Calculated properties

Task: estimate the r2SCAN+U result for Co3(BO3)2 (I-43m).
Answer: atomic volume 13 Å³/atom
As measured, Co3(BO3)2 (Pnnm) has a volume of 9.49 Å³/atom (diffraction).